{"compound": "Ta4Nb3W", "space_group": "P4/mmm", "system": "[100] axis strained uniaxially by -0.8%", "method": "PBEsol", "atomic volume [A^3/atom]": 17}
{"compound": "Cu2InAlSe4", "space_group": "Fmm2", "method": "r2SCAN", "median energy of optical excitations [eV]": 4.638}
{"compound": "Ni3RhPt2", "space_group": "P3m1", "method": "r2SCAN", "atomic volume [A^3/atom]": 13}
{"compound": "NaSrSbCl6", "space_group": "P312", "system": "lattice fixed to that of NaCaSbCl6", "method": "MACE-MPA-0+D3(BJ) (machine-learned potential)", "second-order elastic constant C44 [GPa]": 12.32, "isotropic Poisson ratio (VRH)": 0.343, "polycrystalline longitudinal sound velocity [km s⁻¹]": 3.631, "vt (polycrystal) [km s⁻¹]": 1.774, "Debye temperature (elastic) [K]": 196.4}
{"compound": "PtCo2", "space_group": "Fd-3m", "method": "BEEF-vdW", "atomic volume [A^3/atom]": 13}
{"compound": "Ir7Ni3", "space_group": "C2/m", "system": "(001) biaxial strain, ε = +0.75%", "method": "PBEsol", "a-axis length [Å]": 13.62, "unit-cell parameter b [Å]": 3.778, "unit-cell edge length c [Å]": 5.269, "mass density [g/cm^3]": 19.08, "average nearest-neighbour interatomic distance [Å]": 2.609, "smallest first-neighbour distance of iridium [Å]": 2.597}
{"compound": "KTl3I4", "space_group": "Cmmm", "method": "PBEsol", "atomic volume [A^3/atom]": 41}
{"compound": "CS2", "space_group": "Cmce", "system": "under an applied pressure of 4 GPa", "method": "rVV10", "remark": "doubtful", "reciprocal of the direction-averaged inverse hole effective mass [m0]": 0.753}
{"compound": "BaNb5O8", "space_group": "P4/m", "system": "(001) biaxial strain, ε = +1.5%", "method": "HSE06", "D(E) averaged from about 0.4 eV below to about 0.4 eV above EF [states/eV per atom]": 0.131, "E(ε) − E(0) [meV/atom]": 7.189, "average in-plane stress (tensile positive) [GPa]": 5.679}
{"compound": "Tl2MnSiS4", "space_group": "I-42m", "method": "WC", "calculated band-gap energy [eV]": 0.4}
{"compound": "ZrS2Br2", "space_group": "C2/m", "method": "rev-vdW-DF2", "E_f [eV per atom]": -1.4}
{"compound": "PbO2", "space_group": "C2/m", "method": "RPA@r²SCAN", "E_f [eV per atom]": -0.9, "observed": "PbO2 (tetragonal, P42/mnm): formation enthalpy -277.4 kJ/mol (298 K)"}
{"compound": "AgCu2AlTe4", "space_group": "I-42m", "method": "vdW-DF-cx", "remark": "doubtful: it includes the strain energy of another functional's geometry", "E_f [eV per atom]": -0.1}
{"compound": "FePt5", "space_group": "C2/m", "method": "EAM (force field)", "G_Hill [GPa]": 72.51, "VRH Young's modulus [GPa]": 200.0, "isotropic Poisson ratio (VRH)": 0.379, "polycrystalline longitudinal sound velocity [km s⁻¹]": 4.312, "vt (polycrystal) [km s⁻¹]": 1.904, "Debye temperature (elastic) [K]": 263.8}
{"compound": "Ti6O", "space_group": "P-31m", "system": "[0001] axis strained uniaxially by +1%", "method": "GFN1-xTB (tight binding)", "atomic volume [A^3/atom]": 16, "observed": "unstrained Ti6O (P-31m): volume 15.43 Å³/atom (diffraction)"}
{"compound": "Ta5W3", "space_group": "P4/mmm", "method": "SevenNet-l3i5 (machine-learned potential)", "E_f [eV per atom]": -0.1}